Computed values

W2BeS7 [C2] | DD-r2SCANH with spin-orbit coupling | calculated E_g 2.7 eV
SnThF8 [Pmm2] | r2SCAN+rVV10 | calculated E_g 4.0 eV
Ni2Pr2I [P63/mmc] | r²SCAN (remark: 4f levels left out) | calculated E_g 0.0 eV
rubidium lead bromide [R-3] | r2SCAN+rVV10 | calculated E_g 3.7 eV
RhThP [P-3m1] | r²SCAN | calculated E_g 0.0 eV
La3ThN4 [Pm-3m] | PBE | calculated E_g 0.0 eV
MgAgAs-type PtLuSb | r²SCAN | calculated E_g 0.1 eV
La2TeS2 [Immm] | HSE06 | calculated E_g 2.7 eV
CaCs2Br6 [P2/m] | r2SCAN+rVV10 | calculated E_g 2.5 eV
CaSiN2 [Pna21] | r²SCAN | calculated E_g 3.9 eV; vs measured: CaSiN2 (orthorhombic, Pbca): optical gap = 4.16 eV (powder, diffuse reflection spectrum)
In2Pd3K [P6/mmm] | r²SCAN | calculated E_g 0.0 eV
delafossite RhCuO2 | HSE06 | calculated E_g 2.2 eV; vs measured: band gap = 1.9 eV (3-layer polytype, powder, absorption edge in diffuse reflectance)